Simulation summary

crystal; space group; case; functional; remark; result; experiment
Li9P2N; R-3m, #166; +3% biaxial strain in the (10-10) plane; PBEsol; -; "cell length c 13.69 angstrom; density 1.117 g/cm^3; average nearest-neighbor distance 2.210 angstrom; shortest Li–neighbor distance in the first coordination shell 1.941 angstrom; longest Li bond length in the first coordination shell 2.699 angstrom; εzz (z normal to the (10-10) plane) -0.709 %"; -
AlNiCo; P3m1, #156; -2.25% biaxial strain in the (10-10) plane; PBEsol; -; "cell length c 5.713 angstrom; density 7.199 g/cm^3; average nearest-neighbor distance 2.414 angstrom; shortest Co–neighbor distance in the first coordination shell 2.410 angstrom; longest Co bond length in the first coordination shell 2.626 angstrom; εzz (z normal to the (10-10) plane) 2.053 %"; -
Co2MgO3; P3m1, #156; -; PBEsol; doubtful; cell length c 7.667 angstrom; -
Cu2H2OS; Pm, #6; -0.8% uniaxial strain along [010]; PBE; doubtful; cell length c 4.443 angstrom; -
cobalt aluminide; R-3m, #166; -0.75% uniaxial strain along [11-20]; PBEsol; -; "cell length c 11.52 angstrom; density 5.987 g/cm^3; average nearest-neighbor distance 2.461 angstrom; shortest Al–neighbor distance in the first coordination shell 2.461 angstrom; longest Al bond length in the first coordination shell 2.684 angstrom; strain averaged over the two transverse directions 0.242 %"; unstrained CoAl (Pm-3m): density = 6.07 g/cm³ (pycnometric)
ordered NiGe0.25Si0.75; R3, #146; -0.75% biaxial strain in the (10-10) plane; PBE; -; "cell length c 7.955 angstrom; density 6.832 g/cm^3; average nearest-neighbor distance 2.381 angstrom; shortest Ni–neighbor distance in the first coordination shell 2.357 angstrom; longest Ni bond length in the first coordination shell 2.899 angstrom; εzz (z normal to the (10-10) plane) 0.835 %"; -
Sr2ZnN2; I4/mmm; -2% biaxial strain in the (100) plane; PBEsol; -; "cell length c 12.46 angstrom; density 4.931 g/cm^3; average nearest-neighbor distance 2.070 angstrom; shortest Zn–neighbor distance in the first coordination shell 1.808 angstrom; longest Zn bond length in the first coordination shell 1.808 angstrom; εzz (z normal to the (100) plane) 1.227 %"; unstrained Sr2ZnN2 (I4/mmm): a = 3.857, c = 12.935 Å (diffraction)
Sn3SrBa2O9; P4/mmm, #123; -; PBE; doubtful; cell length c 12.48 angstrom; -
MgCu2Se2; P-4m2; +0.5% uniaxial strain along [100]; PBE; -; "cell length c 5.343 angstrom; density 5.065 g/cm^3; average nearest-neighbor distance 2.546 angstrom; shortest Se–neighbor distance in the first coordination shell 2.514 angstrom; longest Se bond length in the first coordination shell 2.606 angstrom; strain averaged over the two transverse directions -0.178 %"; -
ordered GeSe0.75Te0.25; Pm, #6; -2% biaxial strain in the (001) plane; r²SCAN+rVV10; doubtful: two programs disagree under rev-vdW-DF2; "cell length c 11.23 angstrom; longest Ge bond length in the first coordination shell 2.782 angstrom; εzz (z normal to the (001) plane) 0.819 %"; -
Fe2MnSi; R-3m, #166; -1% biaxial strain in the (11-20) plane; PBE; doubtful; "cell length c 9.600 angstrom; density 7.505 g/cm^3; average nearest-neighbor distance 2.380 angstrom; shortest Fe–neighbor distance in the first coordination shell 2.378 angstrom; longest Fe bond length in the first coordination shell 2.818 angstrom; εzz (z normal to the (11-20) plane) 0.651 %"; -
lonsdaleite silicon; -; -1% biaxial strain in the (10-10) plane; PBE; -; "cell length c 6.299 angstrom; density 2.320 g/cm^3; average nearest-neighbor distance 2.349 angstrom; shortest Si–neighbor distance in the first coordination shell 2.349 angstrom; longest Si bond length in the first coordination shell 2.362 angstrom; εzz (z normal to the (10-10) plane) 0.468 %"; "unstrained Si (diamond cubic, Fd-3m): density = 2329 kg/m³ (298 K); unstrained Si (δ, hP4, P63/mmc): a = 3.8, c = 6.28 Å (metastable, decompressed from β-Si)"
SnFe4Ti2C; P4/mmm, #123; -2.4% biaxial strain in the (100) plane; LDA; -; "cell length c 5.597 angstrom; density 8.613 g/cm^3; average nearest-neighbor distance 2.338 angstrom; shortest Fe–neighbor distance in the first coordination shell 2.292 angstrom; longest Fe bond length in the first coordination shell 2.785 angstrom; εzz (z normal to the (100) plane) 2.441 %"; -
NiPd2PtSi2; P-4m2, #115; +1.5% biaxial strain in the (100) plane; PBEsol; -; "cell length c 5.587 angstrom; density 9.862 g/cm^3; average nearest-neighbor distance 2.397 angstrom; shortest Pd–neighbor distance in the first coordination shell 2.379 angstrom; longest Pd bond length in the first coordination shell 2.820 angstrom; εzz (z normal to the (100) plane) -1.917 %"; -
barium tritelluride; P-421m, #113; -1.2% uniaxial strain along [100]; PBEsol; -; "cell length c 4.261 angstrom; density 6.500 g/cm^3; longest Te bond length in the first coordination shell 3.072 angstrom; strain averaged over the two transverse directions 0.419 %"; unstrained BaTe3 (P-421m): a = 7.915, c = 4.43 Å
Ag7CuO4; R-3m, #166; -2% biaxial strain in the (10-10) plane; PBE; -; "cell length c 14.81 angstrom; density 6.907 g/cm^3; average nearest-neighbor distance 2.025 angstrom; shortest Ag–neighbor distance in the first coordination shell 2.061 angstrom; longest Ag bond length in the first coordination shell 2.141 angstrom; εzz (z normal to the (10-10) plane) 3.423 %"; -